Simulation summary

rock-salt RbF [Fm-3m], -2% biaxial strain in the (110) plane
functional: PET-MAD-S 1.6 (machine-learned potential)
remark: without LO-TO splitting
highest zone-center phonon frequency: 191 cm⁻¹
measured: unstrained RbF (Fm-3m): highest zone-centre phonon = 156 cm⁻¹ (far-infrared reflection)

Mn2GaAl2Ge [P4mm], +1.6% biaxial strain in the (001) plane
functional: GGA-PBE
density of states within about 0.2 eV of the Fermi level: 0.329 states/eV per atom
spin polarisation near the Fermi level: -12.27 %
largest spin moment on one atom: 1.989 μB
energy relative to the unstrained cell: 5.196 meV/atom
mean in-plane stress, positive in tension: 3.469 GPa

La₂O₆PbSn [R3̄, no. 148]
functional: GGA-PBEsol
volume: 16 Å³ per atom

Ge₅Sn [Imm2, no. 44], +2.4% equibiaxial strain in (100)
functional: GFN1-xTB (tight binding)
volume: 26 Å³ per atom

perovskite CaH₃Pd
functional: LDA
volume: 10 Å³ per atom

AlB₃N₃P [Pmm2, no. 25]
functional: PET-OMat-S+D3(BJ) (machine-learned potential)
lowest optical phonon at the zone centre (negative if imaginary): 31.31 cm⁻¹

InAuNiSn [P3m1]
functional: PET-OMat-S (machine-learned potential)
bulk modulus: 86 GPa

O₇ScSi₂Y [C2/m, no. 12], C2 ordered phase, 67% dissimilar pairs
functional: HSE
remark: doubtful: it includes the strain energy of another functional's geometry
energy relative to the C2 order with 100% unlike pairs: 0.420 meV/atom

NiO₈SnV₂ [C2/m, no. 12]
functional: GGA-PBE
lattice constant a: 8.487 Å
lattice constant b: 5.718 Å
lattice constant c: 6.354 Å
density: 4.388 g/cm³
mean distance to the nearest neighbour: 1.774 Å
β of the conventional cell: 91.42 °

Ge₅Si₆Sn [P3m1, no. 156]
functional: GFN1-xTB (tight binding)
calculated band gap: 0.0 eV

AlB₄N₄Sb [Cm, no. 8]
functional: SevenNet-l3i5 (machine-learned potential)
remark: doubtful: it includes the strain energy of another functional's geometry
formation energy: -0.5 eV per atom

As₂BiO₈Sb [Pm, no. 6], uniaxially strained by +3% along [001]
functional: rVV10
calculated band gap: 3.0 eV

3R-S₂Ta
functional: LDA
calculated band gap: 0.0 eV

B20 GeRu [P2₁3, no. 198], -2% equibiaxial strain in (111)
functional: SevenNet-0 (machine-learned potential)
volume: 14 Å³ per atom

PtSe₈Sn₂Zr, nanosheet, both in-plane lattice constants changed by +2.25%
functional: GGA-PBE
electron affinity: 5.6 eV

half-Heusler NiSiTi
functional: PET-OMat-S (machine-learned potential)
volume: 14 Å³ per atom
measured: NiSiTi (Pnma): volume = 13.19 Å³/atom (diffraction)

Co₂Mn₃Ni [P4/mmm, no. 123], +1.6% equibiaxial strain in (001)
functional: GGA-PBEsol
volume: 12 Å³ per atom

NbO₄Y [P4̄m2, no. 115]
functional: SevenNet-l3i5 (machine-learned potential)
volume: 12 Å³ per atom
measured: NbO4Y (C2/c): volume = 12.22 Å³/atom (diffraction)

HfRu₃ [Pm3̄m, no. 221]
functional: r²SCAN
remark: doubtful
net magnetic moment: 0.1 μB per atom

RbMn4VO7 [Cmc21]
functional: PBE+U
formation energy: -2.0 eV per atom

In2PAs [P-4m2]
functional: r²SCAN
calculated band gap: 0.5 eV

full-Heusler AlCo₂Fe, +1.5% uniaxial deformation along [001], cell otherwise fixed
functional: WC
remark: doubtful
density of states within about 0.2 eV of the Fermi level: 0.267 states/eV per atom
spin polarisation near the Fermi level: 66.05 %

PdSi [I4/mcm]
functional: PET-OMAD-S (machine-learned potential)
volume: 19 Å³ per atom
measured: PdSi (Pnma): volume = 14.51 Å³/atom (diffraction)

Co₂NiSi₆ [P3̄m1, no. 164]
functional: PET-OMat-S (machine-learned potential)
formation energy: -0.4 eV per atom